Computed values

Calculations on HfNAt in Pmmn with r2SCAN+rVV10 yield a magnetic moment of 0.00 μB/atom.
Calculations on SrSnSiO5 in C2/c with PBEsol, quasi-harmonic to first order yield a mean linear thermal expansion at 300 K by PBEsol of 4.8 10⁻⁶/K, a mean linear thermal expansion from 300 to 1000 K by PBEsol of 6.2 10⁻⁶/K and a mean Grüneisen parameter at 300 K by PBEsol of 0.70.
With DFT-r2SCAN, we obtain for Sr4ThRu3O12 in P21/c a magnetic moment of 0.30 μB/atom.
With DFT-r2SCAN, we obtain for Cs2As4O7 in C2 a strongest Raman line above 50 cm⁻¹ of 832 cm⁻¹, a scattering efficiency of the strongest Raman line above 50 cm⁻¹ of 70.5 10⁻⁹ per cm and steradian, a scattering efficiency of all the Raman lines above 50 cm⁻¹, longitudinal ones aside of 500.7 10⁻⁹ per cm and steradian, a share of the strongest Raman line in the area of all above 50 cm⁻¹, longitudinal ones aside of 14 % and a highest vibration at Γ, without the longitudinal shift of 832 cm⁻¹.
With DFT-r2SCAN, we obtain for SrAlSbTe4 in Imma a volume of 35.6 Å³/atom.
Calculations on LiV2O4 in Cm with r2SCAN+U yield a volume of 10.0 Å³/atom. When LiV2O4 (Fd-3m) is measured, the volume is 10.00 Å³/atom (295 K, diffraction).
Calculations on MnVO4 in P21/c with DFT-r2SCAN yield a magnetic moment of 0.67 μB/atom.
With PBEsol+U+V (U and V by linear response), we obtain for CaMgFeF6 in P312 a largest moment of an atom by PBEsol+U+V of 3.40 μB.
With DFT-r2SCAN, we obtain for LaSeS in P21/c a formation energy of -2.05 eV/atom.
Calculations on MnFeO3 in R-3 with r2SCAN+U yield a largest atomic moment of 3.85 μB, a magnetisation of 0.23 T, a size of the spin polarisation at Fermi level of 100 % and a lead of parallel spins over the best other order of -202 meV per magnetic atom.
With r2SCAN+U, we obtain for La2ZnNiO6 in R-3 a volume of 11.5 Å³/atom.
With DFT-PBE, we obtain for RbZn4Bi3 in R-3m a magnetic moment of 0.00 μB/atom.
Calculations on TlAs in P21/c with DFT-HSE06 yield a calculated band gap of 0.00 eV.
Calculations on Li4SnS4 (lithium orthothiostannate) in C2/c with TASK yield a calculated excess of the least direct gap over the band gap in TASK of 0.00 eV.
Calculations on AlCrF6 in R-3 (double counting: following, kelvin: 600) with PBEsol+DMFT at 600 K, paramagnetic yield a gap of the paramagnet by DMFT of 4.8 eV, a paramagnet's largest lasting local moment along one axis by DMFT of 2.9 μB and a largest instantaneous local moment along one axis by DMFT of 3.03 μB.
Calculations on rock-salt PrN in Fm-3m with DFT-r2SCAN yield a formation energy of -1.52 eV/atom. Experimentally, it has a formation enthalpy of -321.3 kJ/mol (powder, 298 K, oxide melt solution calorimetry).
Calculations on KLaCoO3 in P4/mmm with r2SCAN+U yield a volume of 14.7 Å³/atom.
With DFT-PBE, we obtain for LuB3O6 in Ibam a density of 5.15 g/cm³ and a cohesive energy of 6.86 eV/atom.
Calculations on La2FeGa10 in I4/mmm with DFT-r2SCAN yield a density of 6.83 g/cm³, an energy above competing phases of -3 meV/atom, a cohesive energy of 3.61 eV/atom and a states at Fermi level of 0.24 per eV per atom.
Calculations on ZnFeF4 in Cmmm with r2SCAN+U yield a largest atomic moment of 3.47 μB, a magnetisation of 0.00 T and a lead of parallel spins over the best other order of -1 meV per magnetic atom.
With r2SCAN+rVV10, we obtain for TlRuBrF5 in P21/m a magnetic moment of 0.00 μB/atom.
With HSEsol, we obtain for ZnBe2Pt2S5 in Imm2 a volume of 16.7 Å³/atom.
With optB86b-vdW, we obtain for simple cubic elemental phosphorus a density of 3.50 g/cm³ and an energy above competing phases of 66 meV/atom. Experiment gives P (yellow, I-43m) a density of 1.83 g/cm³ (288 to 293 K).
Calculations on LiLa4AlSi4 in P4/m with r2SCAN+rVV10 yield a volume of 24.3 Å³/atom.
Calculations on half-Heusler ScAuSn with DFT-r2SCAN yield a Bader charge of Au of -1.66 e.
Calculations on La2CrO6 in Fm-3m with DFT-PBE yield a density of 6.39 g/cm³, an energy above competing phases of 329 meV/atom and a cohesive energy of 5.99 eV/atom.
Calculations on NbWO4 in P21 with DFT-r2SCAN yield a largest atomic moment of 0.25 μB, a magnetisation of 0.00 T and a lead of parallel spins over the best other order of -19 meV per magnetic atom.
With DFT-r2SCAN, we obtain for U2Si in C2/m a formation energy of -0.32 eV/atom.
With DFT-r2SCAN, we obtain for BaMg2Ga2N4 in P4/m a bulk modulus of 128 GPa.
With DFT-r2SCAN, we obtain for RbKPa2Si4O14 in Amm2 a calculated least direct gap of 3.72 eV.
Calculations on NaNiF3 (sodium nickel trifluoride) in R3c with r2SCAN+U yield a volume of 11.6 Å³/atom. Experiment gives NaNiF3 (Pnma) a volume of 11.42 Å³/atom (293 K, diffraction).
With DFT-r2SCAN, we obtain for brezinaite (Cr3S4) in C2/m a size of the spin polarisation at Fermi level of 99 %.